Task: estimate the PBE+D3(BJ) result for ordered In$_2$S$_{1.5}$Se$_{1.5}$ [P2/m].
Answer: energy of formation -0.56 eV per atom

Task: estimate the GGA-PBE result for ordered PbS$_{0.2}$Te$_{0.8}$ [I4/mmm].
Answer: energy of formation -0.41 eV per atom

Q: What does DFT-LDA give for TaCrCN [Pmm2] (remark: doubtful: it includes the strain energy of another functional's geometry)?
A: The energy of formation is -0.63 eV per atom.

Q: What does vdW-DF-C09 give for ZrNb7N8 [Pmmm]?
A: The energy of formation is -1.56 eV per atom.

Task: estimate the GGA-PBEsol result for TiWO5 [Pmn21] (remark: doubtful: it includes the strain energy of another functional's geometry).
Answer: energy of formation -2.50 eV per atom

Q: What does DFT-LDA give for Sb$_2$Se$_2$Te [R3m] (remark: doubtful: it includes the strain energy of another functional's geometry)?
A: The energy of formation is -0.24 eV per atom.

Q: What does PET-OMAD-S (machine-learned potential) give for Sc$_2$GaN$_3$ [C2/m]?
A: The energy of formation is -1.43 eV per atom.

Task: estimate the rev-vdW-DF2 result for ordered VMoS$_{0.5}$Se$_{3.5}$ [P3m1].
Answer: energy of formation -0.74 eV per atom

Task: estimate the GGA-PBE result for NbSi$_7$C$_8$ [P3m1] (remark: doubtful: it includes the strain energy of another functional's geometry).
Answer: energy of formation -0.16 eV per atom

Task: estimate the MACE-MPA-0 (machine-learned potential) result for HgSTe$_4$ [Pmmn].
Answer: energy of formation 0.07 eV per atom

Q: What does PET-OMat-S (machine-learned potential) give for WMo$_2$ [P$\bar{3}$m1]?
A: The energy of formation is -0.01 eV per atom.

Q: What does DFT-LDA give for Ag3AsS3 [R3c] (remark: doubtful: it includes the strain energy of another functional's geometry)?
A: The energy of formation is -0.09 eV per atom.
In the lab, it shows a formation enthalpy of -121.4 kJ/mol, or -0.1797 eV/atom (powder, 298 K, EMF with solid electrolyte).

Q: What does GGA-PBEsol give for Ag$_3$In$_2$CoO$_6$ [C2/m]?
A: The energy of formation is -0.99 eV per atom.

Q: What does MACE-MPA-0 (machine-learned potential) give for a two-dimensional crystal of indium(I) iodide (InI)?
A: The energy of formation is -0.58 eV per atom.

Task: estimate the r²SCAN result for Cs2PtI6 [Fm-3m].
Answer: energy of formation -1.13 eV per atom

Q: What does r²SCAN give for SrPbTi$_2$O$_6$ [P4/mmm]?
A: The energy of formation is -3.03 eV per atom.